Calculated properties

Formula  Symmetry  System  expt.  Functional  Remark  Result
orthorhombic HfTaGeO6  #44  at 10 GPa  -  PET-OMat-S (machine-learned potential)  -  average volume per atom 10.1 Å³/atom
orthorhombic HInO2  #31  -  optical gap 3.7 eV (at an unstated temperature, by diffuse reflectance, on a powder)  PBE0@PBE  -  theoretical VBM–CBM gap 3.94 eV
BiSb3S6  -  sheet  -  PBEsol  -  ionization energy 5.83 eV
orthorhombic Ti4CN3  #65  -1% (100) biaxial strain  -  SevenNet-l3i5 (machine-learned potential)  -  strain energy per atom 3.311 meV per atom; average in-plane stress (tensile positive) -5.502 GPa
tetragonal Sc2S2Se  #119  at 6 GPa  -  WC  -  theoretical Eg (direct) 0.318 eV
ScV4Cu3O12  C2/m  -  -  PBE+U  -  E_form -2.13 eV per atom
monoclinic MnNiCl2I2  #8  uniaxially strained by +0.8% along [001]  -  LDA  -  highest spin magnetic moment among all atomic sites 4.358 Bohr magnetons; strain energy per atom 0.290 meV per atom; uniaxial stress (tension positive) 0.483 GPa
tetragonal Ga2O2Se  #139  -  -  PBEsol  doubtful: it includes the strain energy of another functional's geometry  E_form -0.98 eV per atom
rhombohedral KAlNCl  #160  -  -  vdW-DF-cx  -  average volume per atom 25.9 Å³/atom
GeO2  C2221  -1% biaxial strain in the (001) plane  unstrained GeO2 (rutile, P42/mnm): band gap 4.68 eV (10 K, optical absorption)  HSE06@PBE  -  theoretical Eg (direct) 5.415 eV
hexagonal TlGaSSe  #187  -  -  PET-OMAD-S+D3(BJ) (machine-learned potential)  -  average volume per atom 24.4 Å³/atom
tetragonal Sc4AlGaN6  #129  -0.75% (100) biaxial strain  -  PET-OMAD-S (machine-learned potential)  -  strain energy per atom 1.895 meV per atom; average in-plane stress (tensile positive) -3.828 GPa
low cristobalite (SiO2)  -  -  SiO2 (amorphous): electron mass 0.5 m_e (film, tunnelling effective mass, thermally grown thin oxide, Fowler-Nordheim tunnelling)  PBE  -  CBM effective mass 0.55 m_e
monoclinic ZrWAs2O2  #8  -  -  PBE  -  first-shell ⟨d⟩ at the As site 2.542 Å
tetragonal Mo6PtAl  #115  -  -  SevenNet-0 (machine-learned potential)  -  lowest Γ-point phonon frequency excluding acoustic modes (imaginary reported as negative) 66.37 1/cm
trigonal ordered In0.75Al0.25N  #156  -  -  PBEsol  -  cell parameter a 3.425 Å; lattice parameter c 11.19 Å; ρ_calc 6.244 g/cm^3; nearest-neighbor distance averaged over all atoms 2.051 Å
IrCoNiSi6  I4mm  -  -  SCAN  -  density of states within about 0.2 eV of the Fermi energy 0.279 states/eV per atom
hexagonal ordered GaSe0.5S0.5  #187  -  -  LDA  -  theoretical VBM–CBM gap 0.79 eV
tetragonal HfZr2NbO8  #115  (001) biaxial strain, ε∥ = +1.5%, ε⊥ = 0  -  PET-OMAD-S (machine-learned potential)  -  strain energy per atom 9.258 meV per atom; average in-plane stress (tensile positive) 8.725 GPa
lanarkite-type Pb2MoO5  -  uniaxially strained by +1% along [010]  -  PET-OMat-S (machine-learned potential)  -  strain energy per atom 0.288 meV per atom; uniaxial stress (tension positive) 0.494 GPa
ordered SbTa0.5Nb0.5S4  -  two-dimensional structure, -1% in-plane biaxial strain  -  PBE  -  strain energy per atom 2.305 meV per atom; mean in-plane 2D stress (positive = tensile) -0.948 N/m
ZrO2  P42/nmc  -  ZrO2 (P21/c): bulk modulus 159 GPa (powder, 298 K, synchrotron X-ray diffraction under hydrostatic pressure)  PBEsol  -  K0 191 GPa
monoclinic TiSi3O8  #12  +1.5% (010) biaxial strain  -  PBE  -  hole effective mass (harmonic mean over directions) 1.653 m_e; strain energy per atom 4.614 meV per atom; average in-plane stress (tensile positive) 5.602 GPa
trigonal In5GaN6  #156  -  -  PBEsol  -  E_form -0.08 eV per atom